First-principles data

PBE0@PBE run on rhombohedral AlBP2 (R3m, No. 160), biaxially strained by -1.5% in the (11-20) plane finished: calculated smallest direct gap = 2.909 eV
PBEsol run on tetragonal TiSiC2 (P-4m2, No. 115), biaxially strained by -2% in the (110) plane finished: calculated smallest direct gap = 0.159 eV
B3LYP run on tetragonal InAl2PAs2 (I-4m2, No. 119) finished: calculated smallest direct gap = 2.471 eV
PBEsol run on B2 MgAg, pressurized to 10 GPa finished: electron-phonon coupling constant λ = 0.174, electrons' mean free path at 300 K = 33.10 nm
PBEsol run on Ruddlesden-Popper Sr2TiO4 (I4/mmm), -1% biaxial strain in the (001) plane finished: volume = 13.3 Å³/atom; vs measured: unstrained Sr2TiO4 (I4/mmm): volume = 13.58 Å³/atom (diffraction)
PBE0@PBE run on gallium phosphide GaP, biaxially strained by +2.4% in the (001) plane finished: calculated smallest direct gap = 3.059 eV; vs measured: unstrained GaP (F-43m): smallest direct gap = 2.9 eV (0 K)
PBE run on zinc-blende ZnSe (F-43m) finished: calculated smallest direct gap = 1.149 eV; vs measured: band gap = 2.7 eV (p-type)
PET-OMat-S (machine-learned potential) run on marcasite-type RuAs2 (Pnnm, No. 58), (100)-plane biaxial strain: -2.25%, cell clamped out of plane finished: energy relative to the unstrained cell = 18.76 meV/atom, mean in-plane stress, positive in tension = -8.174 GPa